First-principles data

r²SCAN+D3 run on BaYb2CuO5 [Pnma] finished: spin magnetic moment of Yb = 0.93 μ_B, spin magnetic moment of Cu = 0.60 μ_B
r²SCAN+D4 run on Yb₂Ti₂O₇ (ytterbium dititanate) [Fd3̄m] finished: spin magnetic moment of Yb = 0.90 μ_B; vs measured: ordered moment = 0.87 μB (for Yb, neutron powder diffraction)